crystal & space group & case & theory & remark & result & experiment \\
\hline
CO4Si & P321 & - & DFT-r2SCAN & - & mean electron effective mass 0.65 electron masses & - \\
zinc copper tin oxide ZnCu2SnO5 & P3m1 & - & rev-vdW-DF2 & - & formation energy -1.05 eV per atom & - \\
MgCd4O5 & Cm & - & HSE03 & - & calculated band gap 1.29 eV & - \\
zinc-blende HgSe & F-43m & biaxial ε∥ = +0.75%, (001) plane & Stillinger-Weber (force field) & without LO-TO splitting & highest zone-center phonon frequency 216 cm⁻¹ & unstrained HgSe (F-43m): highest zone-centre phonon 133 cm⁻¹ (90 K, Raman scattering) \\
Mo-W compound MoW2 & P-3m1 & at the lattice parameters of TiW2 & DFT-PBEsol & - & mean distance to the nearest neighbour 2.719 Å; mean distance from the Mo site to its 8 nearest neighbours 2.725 Å & - \\
Ti4GeSi7 & C2 & -1.5% uniaxial strain along [001] & PET-OMAD-S (machine-learned potential) & - & energy relative to the unstrained cell 3.564 meV/atom; uniaxial stress, positive in tension -5.566 GPa & - \\
SiTi & Fm-3m & biaxial ε∥ = -1.5%, (001) plane & DFT-r2SCAN & - & volume 16.1 Å³ per atom & - \\
cubic AlAs & - & at 4 GPa & PBE+D3(BJ) & - & mean electronic relative permittivity 9.146 & AlAs (zincblende, F-43m) at ambient pressure: electronic permittivity 8.18 \\